Calculated properties

Compound, Space group, Case, measured, Theory, Remark, Result
CoNiC2O6, No. 148, -, -, GGA-PBEsol, -, magnetic moment per atom 0.50 Bohr magnetons per atom
Co3Pd2Si10, No. 166, -, -, PET-OMat-S (machine-learned potential), without LO-TO splitting, ω_max(Γ) 376 cm^-1
Li6SbBi, R-3m, +0.5% biaxial strain in the (0001) plane, -, GGA-PBE, -, effective mass of electrons 0.33 m0
Cs2HF, R-3m, -, -, DFT-LDA, -, volume 27.1 Å3/atom
Sc5YN6, No. 164, -, -, DFT-LDA, -, volume 11.4 Å3/atom
As6SSe4Te4, -, "atomically thin sheet, with the lattice vectors of Sb6SSe4Te4", -, WC, "doubtful: a control may not isolate what it is meant to, or may not be quite as described", electron affinity 4.58 eV
Li2CoCl4, Cmmm, -, "ordered moment = 2.1 μB (for Co, 1.5 K, zero-field neutron powder diffraction)", HSE, -, largest single-site spin moment (m_max) 2.656 μ_B
InGaPSb, R3m, +6.75% shear strain between [0001] and [1-100], -, GGA-PBE, -, mean nearest-neighbour distance 2.587 Å; shortest P nearest-neighbour distance 2.543 Å; maximum first-shell bond length around phosphorus 2.590 Å
Zn6SSe5, No. 12, -, -, PET-OMat-S (machine-learned potential), -, E_form -0.41 eV atom⁻¹
MoC2, I4/mmm, -, -, GGA-PBEsol, -, lowest zone-center optical phonon frequency (negative if imaginary) 131.8 cm^-1
thorium titanate, No. 15, uniaxial [010] strain of +0.5%, -, GGA-PBEsol, -, effective mass of electrons 2.80 m0
C2Si3, R-3m, -, -, PET-OMat-S (machine-learned potential), -, lowest zone-center optical phonon frequency (negative if imaginary) -54.98 cm^-1
pyrochlore cadmium pyroantimonate, -, -, -, GGA-PBE, -, computed band gap 0.64 eV
LiNbO3, Amm2, -, "LiNbO3 (trigonal, R3c): band gap = 4.0 eV", PBE0@PBE, -, computed band gap 5.00 eV
Ni4CoFe5, No. 10, -, -, GGA-PBEsol, -, lattice parameter a 4.313 Å; lattice parameter b 2.461 Å; c-axis length 10.24 Å; density ρ 8.859 g/cm³; mean nearest-neighbour distance 2.461 Å; β (conventional cell) 98.69 °
Ga4Mn, No. 229, -, -, LDA (VWN), -, magnetic moment per atom 0.00 Bohr magnetons per atom
L21 Co2MnSb, -, -, -, GGA-PBEsol, -, density ρ 9.360 g/cm³; mean nearest-neighbour distance 2.570 Å; lattice parameter a 5.935 Å; mean Sb-site bond distance (CN = 8) 2.570 Å
TiSn2SSe5, P3m1, +3% uniaxial strain along [11-20], -, r2SCAN+D3(BJ), -, volume 24.7 Å3/atom
B2 ruthenium monosilicide, -, uniaxial [110] strain of -1%, unstrained RuSi (P213): band gap = 0.31 eV (activated resistivity), GGA-PBE, -, computed band gap 0.00 eV
NiCo2HfSi4, No. 6, -, -, r²SCAN, -, mean Co-site bond distance (CN = 10) 2.541 Å
BiTaSb2O10, No. 6, -, -, r²SCAN, doubtful: it includes the strain energy of another functional's geometry, E_form -1.60 eV atom⁻¹
Ti3MoCN, Imm2, -3% uniaxial strain along [010], -, r²SCAN, -, lattice parameter a 4.196 Å; lattice parameter b 4.126 Å; c-axis length 8.768 Å; density ρ 5.811 g/cm³; mean nearest-neighbour distance 2.050 Å; shortest N nearest-neighbour distance 2.056 Å
ordered Y3Sc0.5Ga0.5N4, No. 10, -, -, GGA-PBEsol, -, mean Ga-site bond distance (CN = 6) 2.303 Å
PbCdMg2, No. 25, -, -, RPBE, -, E_form -0.05 eV atom⁻¹